compound  space group  system  expt.  theory  volume [Å³/atom]
CsBiF6  No. 148  -  volume = 18.78 Å³/atom (diffraction)  GGA-PBE  20.8
ordered Sc0.5In0.25Al0.25N  No. 166  uniaxially strained by +2% along [0001]  -  PET-OMat-S (machine-learned potential)  11.3
ordered In0.5Ga0.5P0.5As0.5  No. 160  under biaxial strain of -2.4% in the (0001) plane  -  GFN1-xTB (tight binding)  23.7
Cr2AlBi  No. 4  under biaxial strain of +3% in the (001) plane  -  DFT-LDA  15.8
Ga2AlAs3  P3m1  -  -  GGA-PBEsol  22.7
Si2GeO6  C222  +2% biaxial strain in the (100) plane  -  SevenNet-0 (machine-learned potential)  15.2
WTeO6  No. 225  -  -  PET-OMAD-S (machine-learned potential)  14.1
Ti3Ni2Al4  No. 21  -  -  DFT-LDA  14.2
SrPbTiSnSe6  No. 216  -  -  MACE-MPA-0 (machine-learned potential)  27.4
PI3  R-3  -  -  rev-vdW-DF2  36.8
ordered Ba1.5Sr0.5ZrO4  No. 38  -  -  GGA-PBEsol  16.3
Ag6InSn  No. 123  under biaxial strain of +2% in the (001) plane  -  DFT-LDA  17.5
WMo2CrN4  No. 156  uniaxially strained by -3% along [0001]  -  PET-OMat-S (machine-learned potential)  9.5
ZnSe  -  -  volume = 22.55 Å³/atom (diffraction)  DFT-LDA  21.4
GeSb2S2Te2  No. 8  -  -  GGA-PBEsol  28.0
ZnGeN2  No. 14  -  ZnGeN2 (Pna21): volume = 11.40 Å³/atom (diffraction)  SevenNet-0 (machine-learned potential)  12.3